Computed values

* Ag1 Zn2 Zr3 in #123: OFR2 calculated band gap 0.0 eV
* half-Heusler VRuSb in #216: PBE0 calculated band gap 1.9 eV
* Cd1 Ge1 O4 Sn1 in #26: DFT (r2SCAN) volume 13 Å³ per atom
* Ru2 Zn1 Zr1 in #123: hybrid DFT (HSE06) volume 15 Å³ per atom
* Cu1 S2 Sc1 in #166: PET-OMAD-S (machine-learned potential) formation energy -1.2 eV per atom
* MnAlSn in Pnma, +1.6% biaxial strain in the (001) plane, other dimensions held: DFT (PBEsol) energy relative to the unstrained cell 7.036 meV/atom, mean in-plane stress, positive in tension 4.457 GPa
* Hg1 S6 Se1 Zn6 in #160: DFT (PBEsol) lowest optical phonon at the zone centre (negative if imaginary) 23.85 cm⁻¹
* ordered Cs0.5Rb1.5TlAgTe2 in #6, on the lattice of CsRb3Tl2In2Te4: hybrid DFT (HSE06) calculated smallest direct gap 1.869 eV
* ordered Sc0.5Ga0.5N in #156, -4.5% uniaxial strain along [1-100]: GLLB-SC calculated band gap 3.7 eV
* Be1 Cu2 S4 Si1 in #121, +2% biaxial strain in the (100) plane: DFT (r2SCAN) static dielectric constant 9
* Au1 I1 O2 Sr2 in #166: DFT (r2SCAN) electron effective mass 0.61 electron masses
* Al1 Ga3 N3 P1 in #6: MACE-MPA-0 (machine-learned potential) shear modulus (Hill average) 59.65 GPa, Young's modulus (Hill average) 150.7 GPa, highest zone-centre vibration of the computed cell 515.3 cm⁻¹, energy of mixing from Ga3AlP4 and Ga3AlN4 in the Pm structure 192.9 meV/atom, Poisson's ratio (Hill average) 0.264, Vickers hardness (empirical estimate) 9.007 GPa
* As6 Ga5 In1 in #156: DFT (r2SCAN) electron effective mass 0.04 electron masses
* Cl3 Cs1 in #166: AFQMC cohesive energy 2.419 eV/atom
* Pb3 Se1 Te3 Zn1 in #8, on the lattice of Cd3ZnSeTe3: hybrid DFT (HSE06) calculated smallest direct gap 0.737 eV
* Ca1 Cd5 in #191: DFT (r2SCAN) volume 24 Å³ per atom
* ordered Mg0.2Zn0.8Se in #82: DFT (PBEsol) bulk modulus 61 GPa
* Co2 Ge2 Ni1 in #160, at 4 GPa: DFT (r2SCAN) volume 12 Å³ per atom
* Ta6Zn2GaAl3 in C2: HISS volume 16 Å³ per atom
* Cd1 Cl2 Mn1 in #12: hybrid DFT (HSE06) (remark: doubtful: it relaxed to a cell whose proportions differ from the given one's by over 8%) largest spin moment on one atom 4.610 μB
* RhSn2 in I4/mcm, +3% biaxial strain in the (110) plane: DFT (LDA) volume 20 Å³ per atom; vs expt.: unstrained RhSn2 (I4/mcm): volume 19.25 Å³/atom (diffraction)
* Ba2 F1 N1 in #166, +1.6% biaxial strain in the (0001) plane: PET-MAD-S 1.6 (machine-learned potential) energy relative to the unstrained cell 3.446 meV/atom, mean in-plane stress, positive in tension 1.488 GPa
* Cs3 Nb1 Se1 Te3 in #160: r²SCAN0 calculated smallest direct gap 2.984 eV
* ordered In0.8Al0.2P0.8Sb0.2 in #44, +1.5% uniaxial strain along [010]: r²SCAN+rVV10 calculated smallest direct gap 0.717 eV
* KZC (K2ZnCl4) in #139: hybrid DFT (HSE06) (remark: without LO-TO splitting) highest zone-center phonon 220 cm⁻¹
* Al1 Ge5 Ni4 Ru2 in #139: PET-OMat-S (machine-learned potential) (remark: without LO-TO splitting) highest zone-center phonon 289 cm⁻¹
* B2NP in I-42d: DFT (PBEsol) lowest optical phonon at the zone centre (negative if imaginary) 391.2 cm⁻¹, mean electronic relative permittivity 7.864, mean lattice thermal conductivity at 300 K 213.9 W/(m K), lattice thermal conductivity across the c axis at 300 K 221.7 W/(m K), lattice thermal conductivity along the c axis at 300 K 198.2 W/(m K), mean lattice thermal conductivity at 300 K with a single isotope of each element 230.0 W/(m K)
* Ag1 Cu1 Hg1 S4 Sn1 in #82, +0.5% biaxial strain in the (100) plane: MACE-MPA-0 (machine-learned potential) (remark: without LO-TO splitting) highest zone-center phonon 302 cm⁻¹
* aluminium niobate (AlNbO4) in #65: hybrid DFT (HSE06) calculated band gap 3.1 eV
* dimagnesium silicate (Mg2SiO4) in #36, at 20 GPa: PBE0 calculated band gap 8.6 eV; vs expt.: Mg2SiO4 (Pnma) at ambient pressure: optical gap 8.4 eV (optical absorption and reflectivity)
* Hf2Pt2S2Te5Se in Cm: DFT (PBEsol) lowest optical phonon at the zone centre (negative if imaginary) 50.72 cm⁻¹
* Cd1 O2 Sn1 in #122: DFT (PBEsol) density of states within about 0.2 eV of the Fermi level 0.187 states/eV per atom